Calculated properties

Compound & Symmetry & Method & Volume [Å³ per atom] & experimental value \\
\hline
Li$_{2}$PaRuO$_{6}$ & R$\bar{3}$ & r²SCAN & 11.4 & - \\
jeppeite (potassium hexatitanate) & - & r²SCAN & 12.7 & volume 12.73 Å³/atom (diffraction) \\
K$_{4}$PtP$_{2}$S$_{8}$ & P$\bar{1}$ & r2SCAN+rVV10 & 25.4 & - \\
MgPt2Ga & P4/mmm & r²SCAN & 14.9 & - \\